{"compound": "RuLa4Se2S", "space_group": "P2/m", "method": "r2SCAN+rVV10", "formation energy [eV atom⁻¹]": -1.77}
{"compound": "Mn5SiP2", "space_group": "Immm", "method": "r2SCAN meta-GGA", "manganese 3d density of states at the Fermi energy per eV per manganese atom": 0.62, "silicon 3p density of states at the Fermi energy per eV per silicon atom": 0.26, "phosphorus 3p density of states at the Fermi energy per eV per phosphorus atom": 0.16}
{"compound": "PtMnHf2", "space_group": "P4/mmm", "method": "r2SCAN meta-GGA", "450 nm reflectance [%]": 46, "550 nm reflectance [%]": 52, "633 nm reflectance [%]": 55, "650 nm reflectance [%]": 55}
{"compound": "CeLaS2F2", "space_group": "P4mm", "method": "r2SCAN meta-GGA", "formation energy [eV atom⁻¹]": -3.41}
{"compound": "Rb2V3Cl8", "space_group": "C2/m", "method": "r2SCAN+U+rVV10", "electron density-of-states effective mass [m₀]": 8.9, "effective DOS N_c (T = 300 K) [cm^-3]": 6.7e+20, "separation between the lowest conduction band and the next one of the same spin [eV]": 0.04, "separation between the spin-up and spin-down conduction band minima [eV]": 0.00, "effective mass of holes [m₀]": 20, "density-of-states mass m_d* for holes [m₀]": 11}
{"compound": "PdMn2O6", "space_group": "P-31m", "method": "r2SCAN+U+rVV10", "avg. spin mag. moment per Mn (own + induced) [Bohr magnetons]": 3}
{"compound": "Ba2Pd4AgGe3", "space_group": "P-4m2", "method": "r2SCAN meta-GGA", "average Ba Bader charge [e]": 1.29, "average Pd Bader charge [e]": -0.58, "average Ag Bader charge [e]": -0.12, "average Ge Bader charge [e]": -0.05}
{"compound": "GaSc6Si2", "space_group": "Immm", "method": "r2SCAN meta-GGA", "logarithmic volume derivative of the magnetic moment": 0.29, "bulk modulus B [GPa]": 81.2}
{"compound": "Cs2TlBi", "space_group": "P21/m", "method": "r2SCAN+rVV10", "m*_h (15° off [10−1]) [m₀]": 0.88, "effective hole mass parallel to b [m₀]": 1.2, "m*_h (7° off [101]) [m₀]": 2.0}
{"compound": "δ-SnAu", "space_group": "P6_3/mmc", "method": "r2SCAN meta-GGA", "remark": "metallic, and in good metals electrons carry most of the heat", "electronic thermal conductivity LσT at 300 K (Wiedemann–Franz) [W/(m·K)]": 61, "B/G ratio": 3.71, "P-wave velocity V_P [km s⁻¹]": 3.20, "shear sound velocity [km s⁻¹]": 1.42, "mean sound velocity v_m [km s⁻¹]": 1.61, "Debye characteristic temperature [K]": 168, "amorphous limit of the lattice thermal conductivity [W/(m·K)]": 0.42}
{"compound": "InS2BrO8", "space_group": "C2/m", "method": "r2SCAN with spin–orbit coupling", "valence-band spin-splitting energy [meV]": 0.00, "valence-band spin-splitting coefficient α [eV Å]": 0.00, "magnitude of the conduction-band spin splitting [meV]": 0.00, "conduction band spin splitting parameter α_c [eV Å]": 0.00}
{"compound": "PdNiFrF5", "space_group": "Imma", "method": "r2SCAN+U", "VB1–VB2 splitting in the spin channel of the VBM [eV]": 0.72}
{"compound": "Ba3Rh2Zn4", "space_group": "C2/m", "method": "r2SCAN meta-GGA", "volume per atom [Å^3/atom]": 26.4}
{"compound": "Gd3B2O6F3", "space_group": "C2/c", "method": "r2SCAN meta-GGA", "boron electric field gradient (V_zz) [×10²¹ V/m²]": 2.86, "asymmetry parameter of the electric field gradient at B": 0.10, "B NQCC (absolute value) [MHz]": 2.80, "highest B NQR frequency [MHz]": 1.40}
{"compound": "SnNi3Mg2", "space_group": "R-3m", "method": "r2SCAN meta-GGA", "interband contribution to ε_2 at 3 eV": 9.1, "interband contribution to ε_2 at 5 eV": 7.2}
{"compound": "C16H12ClN3S", "space_group": "P-1", "method": "r2SCAN+rVV10", "volume per atom [Å^3/atom]": 10.4}
{"compound": "USc3K3Te8", "space_group": "R-3m", "method": "r2SCAN+rVV10", "magnetic moment [μB/atom]": 0.13}
{"compound": "AlBi3Te6", "space_group": "Cmc2_1", "method": "HSE06 hybrid DFT", "computed bandgap energy [eV]": 0.79}
{"compound": "TcBa2KO6", "space_group": "P2_1/c", "method": "r2SCAN meta-GGA", "electron density-of-states effective mass [m₀]": 2.2, "effective DOS N_c (T = 300 K) [cm^-3]": 7.9e+19, "spacing of the two lowest CBs [eV]": 0.00, "effective mass of holes [m₀]": 7.1, "density-of-states mass m_d* for holes [m₀]": 12, "N_V (300 K) [cm^-3]": 1.1e+21}
{"compound": "Nb13Ti3", "space_group": "Amm2", "method": "r2SCAN meta-GGA", "ratio of absorption cross-section to particle volume for a small sphere suspended in water at wavelengths of 400 to 700 nm [μm²/μm³]": 14, "ratio of absorption cross-section to particle volume for a small sphere suspended in water at wavelengths of 700 to 1350 nm [μm²/μm³]": 3.7}
{"compound": "Al2RuZr6", "space_group": "P-62m", "method": "r2SCAN meta-GGA", "interband contribution to ε_2 at 0.5 eV": 80, "interband contribution to ε_2 at 0.75 eV": 49, "interband contribution to ε_2 at 1 eV": 34, "interband contribution to ε_2 at 1.25 eV": 26, "interband contribution to ε_2 at 1.5 eV": 23, "interband contribution to ε_2 at 2 eV": 20}
{"compound": "AgPd3Fe2", "space_group": "P4/mmm", "method": "r2SCAN meta-GGA", "ratio of absorption cross-section to particle volume for a small sphere suspended in water at wavelengths of 400 to 700 nm [μm²/μm³]": 16, "ratio of absorption cross-section to particle volume for a small sphere suspended in water at wavelengths of 700 to 1350 nm [μm²/μm³]": 5.4}
{"compound": "Pt5CaSb", "space_group": "R-3", "method": "r2SCAN meta-GGA", "calculated density [g/cm^3]": 14.7}
{"compound": "C8H4ClN2OTl", "space_group": "P2_1/c", "method": "r2SCAN+rVV10", "chlorine electric field gradient (V_zz) [×10²¹ V/m²]": 34.6, "asymmetry parameter of the electric field gradient at Cl": 0.09, "Cl NQCC (absolute value) [MHz]": 68.4, "highest Cl NQR frequency [MHz]": 34.2}
{"compound": "ZrRh4Zn3", "space_group": "R-3m", "method": "r2SCAN meta-GGA", "volume per atom [Å^3/atom]": 14.3}
{"compound": "C15H10F3NO2", "space_group": "P21", "method": "r2SCAN+rVV10", "m* of holes at 2° from the c-axis [m₀]": 1.6, "effective hole mass parallel to b [m₀]": 2.0}
{"compound": "strontium titanium trioxide", "space_group": "Imma", "measured": "SrTiO3 (Pm-3m): band gap 3.2 eV (powder, photoelectrochemical photocurrent spectrum); SrTiO3 (cubic perovskite, Pm-3m): smallest direct gap 3.75 eV", "method": "GW (G0W0 from r2SCAN)", "computed direct band gap [eV]": 3.66, "renormalisation factor Z at the valence-band maximum": 0.74, "renormalisation factor Z at the conduction-band minimum": 0.75, "computed E_g^SOC [eV]": 3.65, "computed smallest same-k valence-to-conduction gap with SOC [eV]": 3.65}
{"compound": "CrSrN2", "space_group": "P2_1/c", "method": "r2SCAN meta-GGA", "average Sr Bader charge [e]": 1.51, "average Cr Bader charge [e]": 1.54, "average N Bader charge [e]": -1.53}
{"compound": "Sn2Pd4MgCa", "space_group": "R-3m", "method": "r2SCAN meta-GGA", "ρλ product along the least favorable axis [×10⁻¹⁶ Ω m²]": 14.8}
{"compound": "GaLaCaGe", "space_group": "Amm2", "method": "r2SCAN meta-GGA", "wavelength of the reflectance dip [nm]": 600, "reflectivity at the dip wavelength [%]": 41}
{"compound": "NiBiCaO5", "space_group": "P2_1/c", "method": "HSE06 hybrid DFT", "computed bandgap energy [eV]": 2.44}
{"compound": "PdIr3Ca2Si4", "space_group": "P-4m2", "method": "r2SCAN meta-GGA", "Ir 5d orbital occupancy per atom": 8.2, "occupied Ir 5d band center relative to the Fermi level [eV]": -3.44, "Pd 4d orbital occupancy per atom": 9.3, "occupied Pd 4d band center relative to the Fermi level [eV]": -4.38, "Si 3p orbital occupancy per atom": 2.9, "occupied Si 3p band center relative to the Fermi level [eV]": -4.15}